DFT results

TaNbAu (P4/nmm)
functional: r2SCAN+SOC
V/N: 17.7 Å³ per atom

Mg2SiO4 (Fd-3m), -1.5% uniaxial strain along [111]
functional: DFT (LDA)
V/N: 9.0 Å³ per atom
experiment: unstrained Mg2SiO4 (Fd-3m): volume = 9.36 Å³/atom (diffraction)

Zn2Ge2P3Sb (C2)
functional: DFT-HSE06
shortest center-to-vertex distance in the Sb coordination polyhedron: 2.585 Å
largest Sb–ligand distance in the first coordination shell: 2.602 Å

CaMgSe2 (Cmcm)
functional: DFT-HSE06
V/N: 25.5 Å³ per atom

ReMoS4 (Amm2)
functional: r2SCAN+rVV10
density of states within about 0.2 eV of the Fermi energy: 0.507 states/eV per atom

ZnIn2ZrN4 (I-4)
functional: DFT-PBEsol
V/N: 14.4 Å³ per atom

NbAgCo3Ni (R3m)
functional: DFT-PBEsol
net magnetic moment μ: 0.38 μB per atom

Sr2Al3 (Fdd2), in the Ca2Al3 lattice
functional: DFT-r2SCAN
electron-phonon resistivity at 300 K: 110.3 uOhm cm

RbHgInF6 (P312)
functional: DFT-HSE06
formation energy per atom: -2.35 eV/atom

AgAlS2 (P3m1), -2.4% biaxial strain parallel to (11-20)
functional: PET-OMAD-S+D3(BJ) (machine-learned potential)
energy relative to the unstrained structure: 11.85 meV/atom
average of the two in-plane principal stresses (tension taken as positive): -4.492 GPa

Co2Pt2Al (C2/m)
functional: EAM (force field)
lowest zone-center optical phonon frequency (negative if imaginary): 99.96 cm⁻¹

Al5Bi2AsSb2 (R3m)
functional: PET-OMAD-S (machine-learned potential)
V/N: 28.9 Å³ per atom